DFT results

compound; symmetry; case; lab value; functional; remark; result
HfZrTiN3; C2/m; -; -; r²SCAN; -; "density of states N(E) averaged over approximately E_F ± 0.4 eV 0.372 states/eV per atom; relative energy vs. Imm2 ordering 2.219 meV per atom"
wurtzite CuCl; P63mc; -; volume = 21.25 Å³/atom (diffraction); PBE+D4; -; cell volume per atom 19.2 A^3/atom
InGaBi2; P4/mmm; (001)-plane biaxial strain: +3%; -; PET-OMat-S (machine-learned potential); doubtful: it relaxed to a cell whose proportions differ from the given one's by over 8%; "strain energy per atom 7.422 meV per atom; average in-plane normal stress (+ tensile, − compressive) 1.394 GPa"
HfCoGe2Si2; R3m; -; -; AM05; -; cell volume per atom 15.9 A^3/atom
InGa2N3; Cmc21; -; -; LDA; -; orientationally averaged effective hole mass (harmonic average) 0.307 m_e
Na2O; Pnma; +3% uniaxial strain along [100]; -; r²SCAN; -; "strain energy per atom 3.139 meV per atom; uniaxial stress σ (positive in tension) 2.573 GPa"
TaNbMn2Ru4; R-3m; (0001)-plane biaxial strain: -3%; -; GGA-PBEsol; -; "density of states N(E) averaged over approximately E_F ± 0.2 eV 0.749 states/eV per atom; spin polarization ratio near the Fermi energy 68.48 %; highest spin moment of any atom 3.389 μB"
In5Ga3Te3Se5; Cm; -3% uniaxial strain along [010]; -; LDA; -; cell volume per atom 28.3 A^3/atom